TPSSh predicts that GeSi₂ in No. 141 (1 GPa) has a computed band gap of 1.01 eV.
optB86b-vdW gives IrFe₄ in No. 87 a computed band gap of 0.00 eV.
DSH+SOC predicts that Bi₄Sb₂S₃ in No. 164 (remark: doubtful: the gap is so narrow that the bands may be crossed or inverted) has a computed band gap of 0.13 eV.
HSE06 gives Mg₂STe in No. 122 a computed band gap of 3.35 eV.
r²SCAN+SOC predicts that InAu₂Y₃ in No. 123 (+2% equibiaxial strain in (100)) has a computed band gap of 0.00 eV.
DD-RSH-CAM predicts that Al₅GaN₆ in No. 157 has a computed band gap of 5.89 eV.
HSE06 predicts that BaAu2GaGe in I-4m2 (-0.75% biaxial strain in the (110) plane) has a computed band gap of 0.00 eV.
HSE06 predicts that SnGaZn₂Cd₄La₂ in No. 21 has a computed band gap of 0.00 eV.
HSE06 predicts that Rh₂NbTa₅ in No. 115 has a computed band gap of 0.00 eV.
PBEsol+D3(BJ) predicts that AlAgSiSe₄ in No. 82 has a computed band gap of 1.67 eV.
HSE06 gives zinc blende gallium nitride a computed band gap of 3.00 eV. Measurements on it find a band gap of 3.23 eV (cubic, 300 K).
CAM-B3LYP predicts that FrKF2 in R-3m (-2.4% biaxial strain in the (0001) plane) has a computed band gap of 10.09 eV.
HSE06 predicts that SnNi₃ in No. 194 ([11̄00] axis strained uniaxially by +1.2%) has a computed band gap of 0.00 eV. In experiments on unstrained SnNi3 (P63/mmc), the band gap is 0 eV (metallic, no gap).
LDA predicts that Ge₂S₃Se in No. 6 (-2% equibiaxial strain in (100)) has a computed band gap of 0.00 eV.
r²SCAN gives Ga₄Ni₃CoGe₄ in No. 121 (-3.6% strain along [110], no Poisson relaxation) a computed band gap of 0.00 eV.
PBEsol predicts that AlNi₆Hf in No. 187 has a computed band gap of 0.00 eV.
AK13 predicts that beta-silicon nitride (9 GPa) has a computed band gap of 5.64 eV. In experiments on Si3N4 (amorphous) at ambient pressure, the band gap is 5.0 eV (298 K).
PBEsol predicts that Li6YLuP4 in C2/m (remark: doubtful: the gap is so narrow that the bands may be crossed or inverted) has a computed band gap of 0.08 eV.
PBEsol+DMFT gives TiZr₂HfO₈ in No. 111 a computed band gap of 4.73 eV.
rSCAN gives palladium silicide (Pd₂Si) in No. 166 a computed band gap of 0.00 eV. As measured, Pd2Si (P-62m) has a band gap of 0 eV (a metal, no gap).
revTPSS gives Ru₂NbTi in No. 123 a computed band gap of 0.00 eV.
PBEsol+D3(BJ) gives LaCuO2 in P63/mmc (-0.5% biaxial strain in the (0001) plane) a computed band gap of 2.46 eV.
RS-DDH predicts that alpha-carbon monoxide in No. 198 (1.5 GPa) has a computed band gap of 11.06 eV.
r²SCAN+D3(BJ)+SOC predicts that Zn₄Hg₂S₅Se in No. 160 has a computed band gap of 0.91 eV.
r²SCANh gives CdNaCsSe₂ in No. 119 (lattice fixed to that of CsNaCdS₂) a computed band gap of 2.49 eV.
LDA predicts that Cd₄SSeTe₂ in No. 166 (1.5 GPa) has a computed band gap of 0.00 eV.
HSE06 predicts that V₂SnSrO₈ in No. 164 has a computed band gap of 4.83 eV.
rVV10 gives Bi₂STeBr₂ in No. 156 a computed band gap of 0.94 eV.
HSE06 gives Sn2Si3C4Ge in P3m1 (-0.5% uniaxial strain along [11-20]) a computed band gap of 0.00 eV.
N12-SX gives Al in P6/mmm a computed band gap of 0.00 eV. In the lab, Al (phase not stated) shows a band gap of 0 eV (a metal, no gap).
sX-LDA gives AlW in No. 129 a computed band gap of 0.00 eV.
r²SCAN+rVV10 predicts that SnSiO₄ in No. 17 has a computed band gap of 3.47 eV.